We ran PBE on monoclinic HgSiO3 in C2/m (at a pressure of 6 GPa) and found that its lattice parameter a is 14.05 angstrom, its b-axis lattice constant is 2.792 angstrom, its c-axis length is 5.923 angstrom, its theoretical density is 8.078 g/cm3 and its mean nearest-neighbor separation is 1.821 angstrom.
We ran PBE+D3(BJ) on hexagonal NbPI in P-6m2 (biaxially strained by +1% in the (0001) plane) and found that its lattice parameter a is 3.582 angstrom, its c-axis length is 11.73 angstrom, its theoretical density is 6.391 g/cm3, its mean nearest-neighbor separation is 2.657 angstrom, its shortest center-to-vertex distance in the Nb coordination polyhedron is 2.492 angstrom and its distance from Nb to its farthest first-shell neighbor is 2.821 angstrom.
When monoclinic GeSi2 in C2/c is calculated with PBE, the lattice parameter a is 11.75 angstrom, the b-axis lattice constant is 6.787 angstrom, the c-axis length is 7.569 angstrom, the theoretical density is 3.314 g/cm3, the mean nearest-neighbor separation is 2.380 angstrom and the lattice angle β of the conventional cell is 121.2 °.
When monoclinic GaAl2B2N5 in Cm (uniaxial strain ε = -1% along [001]) is calculated with PBEsol, the lattice parameter a is 14.99 angstrom, the b-axis lattice constant is 2.882 angstrom, the c-axis length is 4.142 angstrom, the theoretical density is 4.157 g/cm3, the mean nearest-neighbor separation is 1.685 angstrom and the shortest center-to-vertex distance in the N coordination polyhedron is 1.563 angstrom.
We ran r²SCAN on Ti2VMoN2 in Imm2 (+2% uniaxial strain along [010]) and found that its lattice parameter a is 4.021 angstrom, its b-axis lattice constant is 4.339 angstrom, its c-axis length is 8.272 angstrom, its theoretical density is 6.229 g/cm3, its mean nearest-neighbor separation is 2.004 angstrom and its shortest center-to-vertex distance in the Ti coordination polyhedron is 2.010 angstrom.
We ran PBEsol on GaAl4P5 in R3m (+1% biaxial strain in the (0001) plane) and found that its lattice parameter a is 3.903 angstrom, its c-axis length is 47.06 angstrom, its theoretical density is 2.668 g/cm3, its mean nearest-neighbor separation is 2.368 angstrom, its shortest center-to-vertex distance in the Al coordination polyhedron is 2.366 angstrom and its distance from Al to its farthest first-shell neighbor is 2.382 angstrom.
We ran r²SCAN on tetragonal MgLaLuO4 in I4mm (at a pressure of 6 GPa) and found that its lattice parameter a is 3.765 angstrom, its c-axis length is 11.95 angstrom, its theoretical density is 7.880 g/cm3, its mean nearest-neighbor separation is 2.038 angstrom, its shortest center-to-vertex distance in the O coordination polyhedron is 1.883 angstrom and its distance from O to its farthest first-shell neighbor is 2.273 angstrom.
When trigonal Ti3Ta5C4 in P3m1 is calculated with PBEsol, the lattice parameter a is 3.044 angstrom, the c-axis length is 19.60 angstrom, the theoretical density is 11.58 g/cm3, the mean nearest-neighbor separation is 2.279 angstrom, the shortest center-to-vertex distance in the Ta coordination polyhedron is 2.138 angstrom and the distance from Ta to its farthest first-shell neighbor is 3.044 angstrom.
When CaIrO3 in Cmcm (-0.5% biaxial strain in the (001) plane) is calculated with PBE, the lattice parameter a is 3.193 angstrom, the b-axis lattice constant is 9.803 angstrom, the c-axis length is 7.377 angstrom, the theoretical density is 8.062 g/cm3, the mean nearest-neighbor separation is 2.084 angstrom and the shortest center-to-vertex distance in the Ca coordination polyhedron is 2.321 angstrom. When CaIrO3 (post-perovskite, Cmcm) is measured, a = 3.147, b = 9.863, c = 7.299 Å (Cmcm setting, quoted from earlier work, on the paper's own axes).
We ran PBE on B2 AgCd and found that its lattice parameter a is 3.381 angstrom, its theoretical density is 9.465 g/cm3 and its mean nearest-neighbor separation is 2.928 angstrom. Experiment gives it a = 3.332 Å (β, CsCl type).
We ran PBE on orthorhombic TiTaO4 in Pmn2_1 (biaxially strained by -2% in the (100) plane) and found that its lattice parameter a is 3.067 angstrom, its b-axis lattice constant is 9.386 angstrom, its c-axis length is 4.675 angstrom, its theoretical density is 7.225 g/cm3, its mean nearest-neighbor separation is 1.967 angstrom and its shortest center-to-vertex distance in the O coordination polyhedron is 1.918 angstrom.
When orthorhombic Na4Fe3ZnAs4 in Pmm2 (uniaxial strain ε = +0.5% along [100]) is calculated with PBE, the lattice parameter a is 3.959 angstrom, the b-axis lattice constant is 7.924 angstrom, the c-axis length is 7.281 angstrom, the theoretical density is 4.540 g/cm3, the mean nearest-neighbor separation is 2.630 angstrom and the shortest center-to-vertex distance in the Fe coordination polyhedron is 2.414 angstrom.